Simulation summary

Task: estimate the r2SCAN+rVV10 result for orthorhombic AsNiSc (Pnma, no. 62).
Answer: volume 15.0 Å³ per atom

Q: What does r2SCAN give for trigonal Al$_{3}$CoNi (P3m1, no. 156)?
A: The volume is 13.4 Å³ per atom.

Q: What does r2SCAN give for orthorhombic BeF$_{6}$Mn (Imm2, no. 44)?
A: The volume is 12.7 Å³ per atom.

Task: estimate the r2SCAN result for orthorhombic Fe$_{3}$N$_{2}$S (Imm2, no. 44).
Answer: volume 12.9 Å³ per atom

Task: estimate the r2SCAN result for monoclinic Cu$_{2}$HfO$_{4}$ (P2$_{1}$/c, no. 14).
Answer: volume 11.2 Å³ per atom

Q: What does r2SCAN give for triclinic F$_{18}$H$_{3}$LiNa$_{2}$Ti$_{3}$ (P1, no. 1)?
A: The volume is 13.3 Å³ per atom.

Q: What does r2SCAN+U+rVV10 give for orthorhombic NiO$_{6}$SnZr (P2$_{1}$2$_{1}$2, no. 18)?
A: The volume is 11.0 Å³ per atom.

As measured, BaCdO2 (Pnma) has a volume of 16.86 Å³/atom (diffraction).
Q: What does r2SCAN give for BaCdO2 (P4/mmm)?
A: The volume is 17.6 Å³ per atom.

Task: estimate the r2SCAN result for BaFe4Sb12 (Im-3).
Answer: volume 23.3 Å³ per atom

Task: estimate the r2SCAN+U+rVV10 result for monoclinic CuF$_{2}$O$_{3}$W (P2$_{1}$/m, no. 11).
Answer: volume 12.5 Å³ per atom

Task: estimate the r2SCAN result for cubic BaCaS$_{2}$ (Fd-3m, no. 227).
Answer: volume 27.9 Å³ per atom

Task: estimate the r2SCAN result for tetragonal AgNi$_{3}$Pd$_{5}$ (I4mm, no. 107).
Answer: volume 13.9 Å³ per atom